Calculated properties

Sr2AlTaO6 (P4/mmm) was studied in DFT (PBEsol), where its volume per atom equals 12.0 Å3/atom.

monoclinic ordered Zn0.25Hg0.75S (Cm) was studied in Stillinger-Weber (force field), where its volume per atom equals 23.7 Å3/atom.

GaAlN2 (Pmc21) was studied in DFT (r2SCAN), where its volume per atom equals 10.9 Å3/atom.

Experimentally, Hg2GeSe4 (I-4) has a volume of 25.87 Å³/atom (150 K, diffraction). Within PET-OMAD-S (machine-learned potential), orthorhombic Hg2GeSe4 (Aem2) is found to have a volume per atom of 26.0 Å3/atom.